IrHgS4 [P2/m]; DFT-r2SCAN; energy of formation: -0.26 eV/atom
Ta2W4Mo [R-3m], -2.4% uniaxial strain along [0001]; DFT-r2SCAN; lattice constant a: 4.548 Å; lattice constant c: 19.09 Å; density: 17.38 g/cm³; mean distance to the nearest neighbour: 2.698 Å; shortest distance from Mo to its first shell of neighbours: 2.698 Å; longest distance from Mo to its first shell of neighbours: 2.776 Å
monoclinic CaSrPb₂S₄ [P2/m, No. 10]; DFT-PBEsol; mean electron mass: 0.26 m_e
rhombohedral V₂Ti₂C₃N [R3̄m, No. 166]; r2SCAN+SOC; energy of formation: -1.06 eV/atom
orthorhombic AlGa₄InAs₆ [Pmm2, No. 25]; PET-MAD-S 1.6 (machine-learned potential); elastic Debye temperature: 312.1 K
MoNbS4 [Pmma]; HSE06+D3(BJ); calculated band gap: 0.00 eV
Mg3Y3RhCuZn [P-62c], +2.25% shear strain between [1-100] and [11-20]; optB88-vdW; calculated band gap: 0.00 eV
cubic CrV₆Ge [Pm3̄, No. 200], at 6 GPa; rev-vdW-DF2; density of states within about 0.2 eV of the Fermi level: 0.825 states/eV per atom
tetragonal BiCu₂In₂Sb [P4̄m2, No. 115]; DFT-HSE06 (remark: doubtful: the k-mesh, or the interpolation on it, may be too coarse); density of states within about 0.2 eV of the Fermi level: 0.381 states/eV per atom
rhombohedral MoFeMn₂O₆ [R3, No. 146]; MACE-MPA-0 (machine-learned potential); volume: 12.1 Å³/atom
orthorhombic GaSr₄Si₃ [Pmm2, No. 25], uniaxial strain ε = +0.5% along [001]; DFT-r2SCAN; longest distance from Ga to its first shell of neighbours: 2.550 Å; mean transverse strain: -0.090 %
tetragonal Bi₈NiZnRh₂ [I4/mmm, No. 139]; DFT-r2SCAN; density of states within about 0.4 eV of the Fermi level: 0.365 states/eV per atom
monoclinic ZnCd₅S₃Te₃ [Cm, No. 8]; Stillinger-Weber (force field) (remark: without LO-TO splitting); top optical phonon: 404 cm-1
rhombohedral TaLaBa₂O₆ [R3̄, No. 148], +1.5% strain along [11̄00], no Poisson relaxation; GW (G0W0 from PBE) (remark: doubtful: the cells may differ in a second way, such as a distortion that only some of them made, so their differences needn't come from the stated change); calculated band gap: 4.94 eV
monoclinic Ni₅Co₂Fe₅ [C2/m, No. 12], +2.25% shear, axes [010] and [001]; DFT-PBEsol; net moment: 1.60 μB/atom
monoclinic Ti₂Al₂O₇ [C2/m, No. 12]; SCAN+rVV10; mean electron mass: 1.66 m_e
monoclinic Zn₂HgCdS₄ [Pm, No. 6]; DFT-HSE06; calculated smallest direct gap: 1.962 eV
rhombohedral BeMg₅SSe₅ [R3, No. 146]; DFT-PBEsol; volume: 23.8 Å³/atom
tetragonal Hg₄CdTe₅ [I4̄, No. 82]; PET-OMAD-S (machine-learned potential); bulk modulus: 38 GPa
tetragonal SnGaCuSe₄ [I4̄, No. 82]; evGW0@PBEsol; calculated band gap: 1.40 eV; vs experimental value: SnGaCuSe4 (tetragonal): band gap = 1.42 eV
tetragonal GaCuSr₂O₃S [P4/nmm, No. 129], +1.8% shear, axes [001] and [110]; DFT-PBEsol; mean electron mass: 0.26 m_e
UGa3 [Pm-3m]; DFT-HSE06; volume: 19.4 Å³/atom; vs experimental value: volume = 19.16 Å³/atom (diffraction)
cubic VInAgF₆ [F4̄3m, No. 216]; DFT-PBEsol; calculated band gap: 0.00 eV
tetragonal Co₄HfGe₆ [I4̄2m, No. 121], uniaxial strain ε = +1% along [110]; DFT-r2SCAN; volume: 14.6 Å³/atom